Simulation summary

Ca1 Ho2 Zn3 (#123)
functional: r²SCAN
mean atomic volume: 22.6 Å3/atom

MnCoGe (Pnma)
functional: r²SCAN
mean atomic volume: 13.0 Å3/atom

trigonal YOF
functional: r²SCAN
mean atomic volume: 13.1 Å3/atom
measured: volume = 13.10 Å³/atom (diffraction)

Ge1 Ni1 Tb1 (#62)
functional: r²SCAN
mean atomic volume: 17.7 Å3/atom